## CdSe (space group P4<sub>2</sub>/mnm, #136)
MACE-MPA-0 (machine-learned potential) results
V/N: 31.6 Å^3/atom
expt.: CdSe (P63mc): volume = 28.05 Å³/atom (diffraction)

## NaHgInBr<sub>6</sub> (space group P312, #149)
PET-OMat-S+D3(BJ) (machine-learned potential) results
remark: without LO-TO splitting
highest phonon wavenumber at q = 0 (without LO–TO splitting): 171 cm-1

## SrCa2NP (space group P4/mmm)
WC results
heat of formation: -1.00 eV atom⁻¹

## TiRu<sub>3</sub> (space group P6<sub>3</sub>/mmc, #194)
r2SCAN+SOC results
computed band gap: 0.00 eV

## GeSi7 (space group P-4m2), -4.5% uniaxial strain along [001]
r2SCAN+rVV10 results
V/N: 19.9 Å^3/atom

## HfCuSi<sub>2</sub> (space group P4/nmm, #129), (001) biaxial strain, ε = +2.4%
PET-OMat-S (machine-learned potential) results
lowest ω<sub>opt</sub>(Γ) (< 0 if imaginary): 94.15 cm-1

## Sn<sub>3</sub>PtS<sub>4</sub>Se<sub>2</sub>Te<sub>2</sub> (space group Cm, #8)
rVV10 results
heat of formation: -0.34 eV atom⁻¹

## W<sub>5</sub>Mo (space group Cmmm, #65)
PET-OMat-S (machine-learned potential) results
V/N: 16.1 Å^3/atom

## defect chalcopyrite MnGa<sub>2</sub>S<sub>4</sub>
EV93 results
net magnetization: 0.71 μ_B/atom

## CrPb<sub>2</sub> (space group I4/mmm, #139)
r²SCAN results
remark: not the ground state
density of states within about 0.2 eV of the Fermi energy: 0.581 states/eV per atom
Fermi-surface average of v<sub>F</sub>: 7.167 10⁵ m/s
DOS spin polarization near E<sub>F</sub>: 32.34 %
largest local spin magnetic moment μ<sub>spin</sub>: 4.134 Bohr magnetons

## W<sub>2</sub>MoSiC<sub>4</sub> (space group P3m1, #156)
r2SCAN-L results
heat of formation: 0.32 eV atom⁻¹

## AuAlSeS (space group Pma2, #28)
r2SCAN+rVV10+SOC results
heat of formation: -0.72 eV atom⁻¹

## ErAlO<sub>3</sub> (space group R-3c, #167)
LDA (VWN) results
largest local spin magnetic moment μ<sub>spin</sub>: 2.830 Bohr magnetons

## NbPt<sub>3</sub> (space group Pm-3m, #221), constrained to the NbCo<sub>3</sub> lattice
WC results
density of states within about 0.2 eV of the Fermi energy: 0.954 states/eV per atom
Fermi-surface average of v<sub>F</sub>: 3.569 10⁵ m/s

## MoPtGe (space group P21/m)
BEEF-vdW results
density of states within about 0.2 eV of the Fermi energy: 0.640 states/eV per atom

## BeZn<sub>3</sub>Te<sub>4</sub> (space group P3m1, #156)
GGA-PBEsol results
V/N: 26.4 Å^3/atom